First-principles data

triclinic In$_2$SnTe$_5$ (#1) by r2SCAN → V/N 41 Å³/atom
triclinic MoOBr$_2$Cl$_2$ (#1) by LDA → V/N 22 Å³/atom
cubic BaSnF6 (barium tin fluoride) (Fm-3m, cubic), biaxially strained by +0.8% in the (001) plane by PBEsol+D3 → V/N 24 Å³/atom
AgAl4Si (R-3m) by PET-OMat-S (machine-learned potential) → V/N 19 Å³/atom
Ba2Nb2O7 (C2/m), +3% uniaxial strain along [010] by mBEEF → V/N 21 Å³/atom
trigonal ordered Ga$_{0.5}$Al$_{1.5}$NP (#156), +3% biaxial strain in the (0001) plane by HSE06 → V/N 16 Å³/atom
tetragonal MgTaCo$_2$ (#123) by PBEsol → V/N 14 Å³/atom
orthorhombic HfTiNiSi$_3$ (#38) by LDA → V/N 14 Å³/atom
uzonite (tetraarsenic pentasulfide), at 1 GPa by HSE06+D3(BJ) → V/N 22 Å³/atom [lab value: As4S5 (P21/m) at ambient pressure: volume 25.16 Å³/atom (diffraction)]
elpasolite K2LiScF6 (Fm-3m) by PET-MAD-S 1.6 (machine-learned potential) → V/N 13 Å³/atom
trigonal BaSbAsO$_6$ (#149) by SevenNet-l3i5+D3(BJ) (machine-learned potential) → V/N 15 Å³/atom
orthorhombic PtZn$_2$Al (#59) by PBEsol → V/N 14 Å³/atom
gamma-silicon nitride, +0.8% uniaxial strain along [001] by LDA → V/N 8 Å³/atom [lab value: unstrained Si3N4 (P63/m): volume 10.39 Å³/atom (150 K, diffraction)]
Ba2LiAuAs2 (P-6m2) by SevenNet-0 (machine-learned potential) → V/N 28 Å³/atom
B2 CoFe, -2.4% biaxial strain in the (110) plane by r²SCAN-L → V/N 11 Å³/atom [lab value: unstrained CoFe (Pm-3m): volume 11.66 Å³/atom (diffraction)]
tetragonal Hf$_3$GeO$_8$ (#121) by vdW-DF3-opt2 → V/N 11 Å³/atom
rhombohedral Sb$_4$Se$_3$ (#166), -2% uniaxial strain along [1-100] by MACE-MPA-0+D3(BJ) (machine-learned potential) → V/N 27 Å³/atom
orthorhombic Sr$_2$ZnPAs (#36) by r2SCAN → V/N 26 Å³/atom
Ge3Si2C (I-4m2), +0.5% biaxial strain in the (001) plane by GFN1-xTB (tight binding) → V/N 20 Å³/atom
orthorhombic Ag$_8$CuNi (#65) by PET-OMAD-S (machine-learned potential) → V/N 15 Å³/atom
tetragonal CsRbCaI$_4$ (#107) by rSCAN → V/N 51 Å³/atom
Ga2AlNP2 (Imm2), at 8 GPa by AM05 → V/N 16 Å³/atom
orthorhombic SiGe$_2$ (#58) by r²SCAN+rVV10 → V/N 18 Å³/atom
monoclinic NaO$_2$Cl (#15) by PBEsol → V/N 15 Å³/atom